Calculated properties

r2SCAN predicts that Ca replacing Ir in D019 MoIr3 (1 out of 18) has a length of lattice vector a of 5.540 Å, a length of lattice vector c of 4.427 Å, a ⟨dNN⟩ (dopant site, 12-fold coordination) of 2.810 Å and a relative change in volume per atom of 2.189 %.

r2SCAN predicts that Al replacing Ge in hexagonal Ti5Ge3 (space group P63/mcm) (1 out of 12) has a length of lattice vector a of 7.557 Å, a length of lattice vector c of 5.202 Å, a ⟨dNN⟩ (dopant site, 11-fold coordination) of 2.764 Å and a relative change in volume per atom of 0.392 %.

r2SCAN predicts that tetragonal Ta2Si (ditantalum silicide) (space group I4/mcm) has a length of lattice vector a of 6.168 Å and a length of lattice vector c of 5.050 Å. Experiment gives it a = 6.157 Å (tetragonal).

r2SCAN predicts that Al replacing Ir in orthorhombic CuNiIrS4 (space group Imma) (1 out of 4) has a length of lattice vector a of 6.846 Å, a lattice constant b of 6.903 Å, a length of lattice vector c of 9.660 Å, a ⟨dNN⟩ (dopant site, 6-fold coordination) of 2.365 Å and a relative change in volume per atom of -0.132 %.

r2SCAN gives Al replacing Si (site 1 of 2) in tetragonal Ca3Ni4Si4N3 (space group I4/mmm) (x_Al = 25%) a length of lattice vector a of 3.623 Å, a length of lattice vector c of 30.05 Å, a mean shortest interatomic distance from the doping site of 1.794 Å and a relative change in volume per atom of 2.092 %.

r2SCAN gives CaAu8Al4 (space group C2/m) a length of lattice vector a of 10.64 Å, a lattice constant b of 9.077 Å and a length of lattice vector c of 5.573 Å.

r2SCAN predicts that monoclinic BiIn3S6 (space group P21/m) has a length of lattice vector a of 10.81 Å, a lattice constant b of 3.889 Å, a length of lattice vector c of 12.63 Å, a ρ_calc of 5.147 g cm⁻³, a mean distance to the closest neighbouring atom of 2.549 Å and a ∠(a, c) of the conventional cell of 115.0 deg.

HSE06 gives monoclinic AcHO2 (space group P21) a length of lattice vector a of 4.484 Å, a lattice constant b of 4.089 Å, a length of lattice vector c of 6.647 Å, a ρ_calc of 7.346 g cm⁻³, a mean distance to the closest neighbouring atom of 1.721 Å and a ∠(a, c) of the conventional cell of 105.3 deg.

HSE06 predicts that Ga substituting for B in Rb3BAs2 (space group C2/c) (12.5% Ga) has a length of lattice vector a of 10.11 Å, a lattice constant b of 9.576 Å, a length of lattice vector c of 9.531 Å, a ⟨dNN⟩ (dopant site, 2-fold coordination) of 2.229 Å and a relative change in volume per atom of 2.196 %.

HSE06 gives P replacing Se (3-fold site) in gamma-Sr2GeSe4 (1 out of 16) a length of lattice vector a of 10.34 Å, a lattice constant b of 10.67 Å, a length of lattice vector c of 7.477 Å, a mean shortest interatomic distance from the doping site of 2.294 Å and a relative change in volume per atom of -0.401 %.

r2SCAN gives cubic RuPdP (space group F-43m) a length of lattice vector a of 5.562 Å.

r2SCAN predicts that Zn replacing Pt in monoclinic ScRh2PtB (space group P2/m) (1 out of 6) has a length of lattice vector a of 4.153 Å, a lattice constant b of 4.106 Å, a length of lattice vector c of 4.132 Å, a ⟨dNN⟩ (dopant site, 2-fold coordination) of 2.337 Å and a relative change in volume per atom of 0.121 %.

r2SCAN predicts that IrInO4 (space group P21/c) has a length of lattice vector a of 5.708 Å, a lattice constant b of 4.698 Å and a length of lattice vector c of 5.534 Å.

r2SCAN gives vanadium replacing Ti (site 1 of 3) in tetragonal ordered Hf0.5Ti1.5CN (space group P4mm) (1 out of 12) a length of lattice vector a of 3.101 Å, a length of lattice vector c of 8.685 Å, a ⟨dNN⟩ (dopant site, 6-fold coordination) of 2.198 Å and a relative change in volume per atom of -0.168 %.

r2SCAN predicts that Si replacing C in orthorhombic KAgCO3 (silver potassium carbonate) (space group Ibca) (1 out of 4) has a length of lattice vector a of 5.721 Å, a lattice constant b of 5.897 Å, a length of lattice vector c of 21.05 Å, a ⟨dNN⟩ (dopant site, 3-fold coordination) of 1.569 Å and a relative change in volume per atom of 2.814 %.

r2SCAN predicts that C replacing Ge (next to 2 Ge and 2 Sn) in monoclinic Sn5Ge5Si2 (space group Pm) (1 out of 10) has a length of lattice vector a of 7.278 Å, a lattice constant b of 4.196 Å, a length of lattice vector c of 10.26 Å, a ⟨dNN⟩ (dopant site, 4-fold coordination) of 2.271 Å and a relative change in volume per atom of -4.111 %.

r2SCAN+rVV10 predicts that Bi substituting for Te (site 1 of 4) in TiMoTe4 (space group P-3m1) (1 in 24) has a length of lattice vector a of 3.619 Å, a length of lattice vector c of 28.38 Å, a ⟨dNN⟩ (dopant site, 3-fold coordination) of 3.005 Å and a relative change in volume per atom of -0.256 %.

r2SCAN predicts that monoclinic Sc4BiAsSe2 (space group P2/m) has a length of lattice vector a of 6.848 Å, a lattice constant b of 3.950 Å and a length of lattice vector c of 6.923 Å.

HSE06 predicts that Ni substituting for Ag in CsAgO (space group I4/mmm) (1 in 12) has a length of lattice vector a of 10.32 Å, a length of lattice vector c of 6.215 Å, a ⟨dNN⟩ (dopant site, 2-fold coordination) of 1.787 Å and a relative change in volume per atom of -0.869 %.

PBEsol predicts that a thin (110)-oriented layer of Sr2PdAg (ca. 13 Å thick) has a length of lattice vector a of 5.292 Å, a lattice constant b of 7.483 Å, a mean distance to the closest neighbouring atom of 3.096 Å and a geometric thickness (center to center of the outermost atoms) of 10.92 Å.

r2SCAN predicts that stannite Cu2HgSnTe4 has a length of lattice vector a of 6.259 Å and a length of lattice vector c of 12.37 Å. Measurements on it find a = 6.19 Å.

r2SCAN gives Zn replacing Fe in tetragonal ordered Sr0.75Ca0.25FeO3 (space group P4/mmm) (1 out of 8) a length of lattice vector a of 5.389 Å, a length of lattice vector c of 7.634 Å, a ⟨dNN⟩ (dopant site, 6-fold coordination) of 2.019 Å and a relative change in volume per atom of 0.420 %.

r2SCAN predicts that tetragonal Mg5HfAg4 (space group P4/mmm) has a length of lattice vector a of 3.176 Å, a length of lattice vector c of 18.58 Å, a ρ_calc of 6.481 g cm⁻³, a mean distance to the closest neighbouring atom of 2.885 Å and a shortest nearest-neighbor distance of 2.852 Å.

r2SCAN predicts that orthorhombic Pd3Au2Al (space group Cmmm) has a length of lattice vector a of 4.172 Å, a lattice constant b of 12.54 Å and a length of lattice vector c of 7.121 Å.

HSE06 predicts that N replacing As in orthorhombic Al3PAsSb (space group C222) (x_N = 25%) has a length of lattice vector a of 5.677 Å, a lattice constant b of 16.80 Å, a length of lattice vector c of 5.675 Å, a ⟨dNN⟩ (dopant site, 4-fold coordination) of 2.023 Å and a relative change in volume per atom of -6.127 %.

r2SCAN gives IrPd5 (space group P-6m2) a length of lattice vector a of 2.744 Å and a length of lattice vector c of 13.65 Å.

r2SCAN gives V2Mn3CoSi2 (space group R3m) a length of lattice vector a of 3.958 Å and a length of lattice vector c of 19.38 Å.

r2SCAN predicts that trigonal AlTaC2 (space group P3m1) has a length of lattice vector a of 3.561 Å and a length of lattice vector c of 4.510 Å.

PBEsol gives Cu replacing Ni (site 6 of 6) in trigonal Co5Pt3Ni6 (space group P3m1) (x_Cu = 5.56%) a length of lattice vector a of 2.581 Å, a length of lattice vector c of 28.49 Å, a ⟨dNN⟩ (dopant site, 12-fold coordination) of 2.616 Å and a relative change in volume per atom of 0.217 %.

r2SCAN gives TiCoCu2 (space group Fmmm) a length of lattice vector a of 4.877 Å, a lattice constant b of 4.874 Å, a length of lattice vector c of 8.033 Å, a ρ_calc of 8.136 g cm⁻³, a mean distance to the closest neighbouring atom of 2.437 Å and an average distance from Ti to its 12 nearest neighbors of 2.577 Å.

PBEsol gives orthorhombic FeAl (iron monoaluminide) (space group Imma) a length of lattice vector a of 2.997 Å, a lattice constant b of 3.983 Å and a length of lattice vector c of 8.165 Å.

PBEsol gives As replacing P (6-fold site) in triclinic ordered InP0.5Sb0.5 (space group P-1) (1 out of 9) a length of lattice vector a of 3.999 Å, a lattice constant b of 7.706 Å, a length of lattice vector c of 10.43 Å, a ⟨dNN⟩ (dopant site, 6-fold coordination) of 2.821 Å and a relative change in volume per atom of 0.672 %.